Calculated properties

HfTiCl₈ (space group P2, No. 3) by PBE+D3(BJ) (remark: without LO-TO splitting) => top optical phonon 440 cm⁻¹
In₂GaPAs₂ (space group P3m1, No. 156), +3% uniaxial strain along [0001], other dimensions held by SevenNet-l3i5 (machine-learned potential) (remark: without LO-TO splitting) => top optical phonon 318 cm⁻¹
CdCl2-type NiCl₂ by LDA (remark: without LO-TO splitting) => top optical phonon 277 cm⁻¹
SnSi₇ (space group Pm, No. 6), +1.5% biaxial strain in the (100) plane by GFN1-xTB (tight binding) (remark: without LO-TO splitting) => top optical phonon 452 cm⁻¹
W2Mo (space group P-3m1), +1.5% biaxial strain in the (0001) plane, other dimensions held by PBEsol (remark: without LO-TO splitting) => top optical phonon 214 cm⁻¹
Ga₂TeSe, 2D form, +2% biaxial strain in its plane by PBEsol (remark: without LO-TO splitting) => top optical phonon 289 cm⁻¹
Nb6CP5 (space group P2/m) by PET-OMat-S (machine-learned potential) (remark: without LO-TO splitting) => top optical phonon 606 cm⁻¹
Mo₂Se₃Te (space group P3m1, No. 156), -3% biaxial strain in the (0001) plane by PBE+D3(BJ) (remark: without LO-TO splitting) => top optical phonon 351 cm⁻¹
LaBeSbO (space group P4/nmm, No. 129) by PBE (remark: without LO-TO splitting) => top optical phonon 462 cm⁻¹
C11b WSi₂ by PW91 (remark: without LO-TO splitting) => top optical phonon 430 cm⁻¹ [lab value: WSi2 (I4/mmm): highest zone-centre phonon 450 cm⁻¹ (film, Raman scattering)]
ThTi2O6 (space group C2/c), -1% uniaxial strain along [010] by PBEsol (remark: without LO-TO splitting) => top optical phonon 722 cm⁻¹ [lab value: unstrained ThTi2O6 (brannerite (monoclinic), C2/m): highest zone-centre phonon 765 cm⁻¹ (ceramic, Raman spectroscopy)]
Os₆GeAs (space group R3̄m, No. 166) by PET-OMat-S (machine-learned potential) (remark: without LO-TO splitting) => top optical phonon 269 cm⁻¹
InTe, 2D form by LDA (remark: without LO-TO splitting) => top optical phonon 210 cm⁻¹
NaBa₄Bi₃O (space group I4/mcm, No. 140) by MACE-MPA-0 (machine-learned potential) (remark: without LO-TO splitting) => top optical phonon 281 cm⁻¹
2H-PbI₂ by LDA (remark: without LO-TO splitting) => top optical phonon 116 cm⁻¹ [lab value: PbI2 (layered hexagonal, P-3m1): highest zone-centre phonon 94.1 cm⁻¹ (film, 300 K, Raman)]
NiCuIn (space group P3m1, No. 156) by SevenNet-0 (machine-learned potential) (remark: without LO-TO splitting) => top optical phonon 260 cm⁻¹
tetragonal KHF₂ by PBE (remark: doubtful; without LO-TO splitting) => top optical phonon 1511 cm⁻¹ [lab value: highest zone-centre phonon 1450 cm⁻¹ (infrared absorption between 90 and 293 K)]
Rb5CuSe3 (space group P-62m) by PET-MAD-S 1.6 (machine-learned potential) (remark: without LO-TO splitting) => top optical phonon 182 cm⁻¹
InAlO3 (space group R-3c) by vdW-DF-cx (remark: without LO-TO splitting) => top optical phonon 704 cm⁻¹
W₂MoSi₆ (space group C222, No. 21), +1.5% biaxial strain in the (100) plane by PET-OMAD-S (machine-learned potential) (remark: without LO-TO splitting) => top optical phonon 394 cm⁻¹
ZnGeN2 (space group R3m), at 7.5 GPa by PBEsol (remark: without LO-TO splitting) => top optical phonon 803 cm⁻¹ [lab value: ZnGeN2 (Pna21) at ambient pressure: highest zone-centre phonon 785.9 cm⁻¹ (single crystal, polarized micro-Raman)]
TiSnSi₂O₈ (space group P4̄m2, No. 115) by SevenNet-0 (machine-learned potential) (remark: without LO-TO splitting) => top optical phonon 1128 cm⁻¹
SiGe (space group Ama2, No. 40) by GFN1-xTB (tight binding) (remark: without LO-TO splitting) => top optical phonon 430 cm⁻¹ [lab value: Si0.5Ge0.5 (diamond-type random alloy, Fd-3m): highest zone-centre phonon 490 cm⁻¹ (film, 300 K, Raman scattering)]
FeCoPdCu (space group Pmmm, No. 47) by EAM (force field) (remark: doubtful: it relaxed to a cell whose proportions differ from the given one's by over 8%; without LO-TO splitting) => top optical phonon 262 cm⁻¹
Zr3Si3N8 (space group R3) by PBE (remark: without LO-TO splitting) => top optical phonon 886 cm⁻¹
MgZnSSe (space group R3m, No. 160) by PBE (remark: doubtful; without LO-TO splitting) => top optical phonon 327 cm⁻¹
YIn₂AlN₄ (space group I4̄m2, No. 119) by PET-OMAD-S (machine-learned potential) (remark: without LO-TO splitting) => top optical phonon 570 cm⁻¹
TlGaAlSb₃ (space group Imm2, No. 44) by SevenNet-0 (machine-learned potential) (remark: without LO-TO splitting) => top optical phonon 289 cm⁻¹
Pb₂SSe (space group R3̄m, No. 166), +4.5% biaxial strain in the (0001) plane by PBE (remark: without LO-TO splitting) => top optical phonon 169 cm⁻¹
InGaSe₂ (space group R3m, No. 160) by PBE+D3(BJ) (remark: without LO-TO splitting) => top optical phonon 268 cm⁻¹
Ca₄BiAs (space group I4mm, No. 107), at 1 GPa by PBEsol (remark: without LO-TO splitting) => top optical phonon 233 cm⁻¹
PdNi3 (space group R-3m) by EAM (force field) (remark: without LO-TO splitting) => top optical phonon 294 cm⁻¹